{"formula": "omega-phase Zr", "xc": "EAM (force field)", "cell volume per atom [Å3/atom]": 23.4, "measured": "Zr (Im-3m): volume 23.72 Å³/atom (diffraction)"}
{"formula": "Ag4Ni", "sg": "C2/m, no. 12", "xc": "HSE06", "remark": "doubtful", "cell volume per atom [Å3/atom]": 16.7}
{"formula": "La2Pb2S3OCl2", "sg": "Pm, no. 6", "xc": "PBEsol", "calculated smallest direct gap [eV]": 1.852}
{"formula": "RbLiO", "sg": "P4/nmm, no. 129", "xc": "PBEsol", "remark": "doubtful", "mean high-frequency relative permittivity": 4.115, "directionally averaged long-wavelength refractive index": 2.029}
{"formula": "MgBi4O8", "sg": "P-1, no. 2", "case": "(001) plane strained biaxially by -2%", "xc": "GW (G0W0@HSE06)", "calculated smallest direct gap [eV]": 2.678}
{"formula": "RuAl7", "sg": "Cmmm, no. 65", "xc": "r2SCAN", "K0 [GPa]": 124}
{"formula": "NiAs-type PtSn", "sg": "P63/mmc", "case": "+1.6% biaxial strain in the (11-20) plane, other dimensions held", "xc": "WC", "remark": "without LO-TO splitting", "highest phonon wavenumber at q = 0 (without LO–TO splitting) [cm⁻¹]": 163}
{"formula": "Sn5STe4", "sg": "C2/m, no. 12", "case": "lattice parameters set to Pb5STe4 values", "xc": "HSE06", "calculated smallest direct gap [eV]": 0.345}
{"formula": "CaMgZn2Al", "sg": "I-4m2, no. 119", "case": "(001) plane strained biaxially by -0.75%", "xc": "HSE06", "remark": "without LO-TO splitting", "highest phonon wavenumber at q = 0 (without LO–TO splitting) [cm⁻¹]": 264}
{"formula": "ZnHg3SeTe3", "sg": "R3m", "xc": "r²SCAN+SOC", "remark": "doubtful: it includes the strain energy of another functional's geometry", "E_f [eV/atom]": -0.32}
{"formula": "Sr2PdTeO6", "sg": "C2/m, no. 12", "xc": "PBEsol", "K0 [GPa]": 118}
{"formula": "Mg5STe4", "sg": "R3m, no. 160", "xc": "PET-MAD-S 1.6 (machine-learned potential)", "E_f [eV/atom]": -1.16}
{"formula": "orthorhombic BeSiN2", "sg": "Pna2_1, no. 33", "case": "pressurized to 2.5 GPa", "xc": "PBEsol", "cell volume per atom [Å3/atom]": 8.2, "measured": "BeSiN2 (Pna21) at ambient pressure: volume 8.36 Å³/atom (diffraction)"}
{"formula": "Rb2K2Na4Se3S", "sg": "I4mm, no. 107", "xc": "PBEsol", "K0 [GPa]": 22}
{"formula": "BaCuAgSnGe", "sg": "Imm2, no. 44", "xc": "HSE06", "cell volume per atom [Å3/atom]": 23.7}
{"formula": "KLiCu2Br4", "sg": "I222", "xc": "r2SCAN", "cell volume per atom [Å3/atom]": 27.8}